First-principles data

Compound, Symmetry, System, Functional, Remark, Cell volume per atom [A^3/atom], measured
As2S2Te, I41md, -, DFT-PBEsol, doubtful, 27, -
Ag6InSn, P4/mmm, +3% biaxial strain in the (001) plane, PET-OMat-S (machine-learned potential), -, 19, -
VNbS4 (vanadium niobium sulfide), Cmmm, -, DFT-PBE, -, 19, -
Ga4Sb3Bi, Pm, -, vdW-DF2, -, 35, -
bcc beryllium, -, -, rVV10, -, 8, Be (P63/mmc): volume = 8.11 Å³/atom (diffraction)
aluminium niobate (AlNbO4), Pnc2, -2.25% biaxial strain in the (100) plane, DFT-PBE, -, 10, -
GaY3N4 (gallium yttrium nitride), P-43m, -, PET-OMat-S (machine-learned potential), -, 17, -
Li3FeNi4O8 (lithium iron nickel oxide), C2/m, -, PBE+U, -, 9, -
IrNi3Si4 (iridium nickel silicide), Pm, +2% biaxial strain in the (100) plane, GFN1-xTB (tight binding), doubtful: it relaxed to a cell whose proportions differ from the given one's by over 8%, 15, -
InGaAsSb, I-4m2, -, DFT-PBE, -, 30, -
Ti2NbVN4, C2/m, -0.8% biaxial strain in the (100) plane, DFT-PBEsol, -, 9, -
In2GaAlO6 (indium gallium aluminum oxide), Cm, -0.8% uniaxial strain along [010], PET-OMAD-S+D3(BJ) (machine-learned potential), -, 11, -
tausonite (strontium titanium oxide), -, +1% uniaxial strain along [111], rigid-ion Morse (force field), -, 12, unstrained SrTiO3 (Pm-3m): volume = 11.91 Å³/atom (diffraction)
CdI2-type hafnium diselenide, -, -, optB88-vdW, -, 25, -
Sb2O2BrI, P4mm, -, PBE+D3(BJ), -, 21, -
Ti2ZrMoC4, C2/m, -, DFT (LDA), -, 10, -
Ge5Si, P3m1, -2% biaxial strain in the (0001) plane, PET-MAD-S 1.6 (machine-learned potential), -, 22, -
Y2ScAlO6 (yttrium scandium aluminum oxide), P-6m2, -, DFT-PBE, -, 13, -
InAsF4, Cmmm, -, DFT-PBEsol, -, 18, -
HfPtSe4 (hafnium platinum selenide), C2/m, -0.8% biaxial strain in the (100) plane, r2SCAN+D3(BJ), -, 23, -
Al4TeSe2S, P3m1, -, PBE+D3(BJ), -, 25, -
ScAlO3, C2/m, -3% uniaxial strain along [010], MACE-MPA-0 (machine-learned potential), -, 10, "unstrained ScAlO3 (Pnma): volume = 9.30 Å³/atom (283 K, diffraction)"
Ge5Si3, R3m, -1.5% biaxial strain in the (0001) plane, Tersoff (force field), -, 21, -
Zn2Ga2Se5 (zinc gallium selenide), P-3m1, -, DFT (LDA), -, 19, -
HfSn2SiO8, P2/m, -, DFT-PBEsol, -, 11, -
Y2SSe2, P-6m2, -, DFT-PBE, -, 30, -
intermetallic CoNiCuAl3, P3m1, -, EAM (force field), -, 13, -
BaPbCrNbO6, F-43m, -, PET-OMat-S (machine-learned potential), -, 13, -
Mg5Zn3SSe7, R3m, -, PET-OMat-S (machine-learned potential), -, 25, -
trigonal tellurium, -, -0.75% biaxial strain in the (0001) plane, PBE+D3(BJ), -, 32, unstrained Te (P3121): volume = 34.00 Å³/atom (diffraction)
Ta4CrC5, R-3m, -1% biaxial strain in the (10-10) plane, DFT-PBEsol, -, 10, -
Ni2SbVO6, R3, -, PBE+U, -, 11, -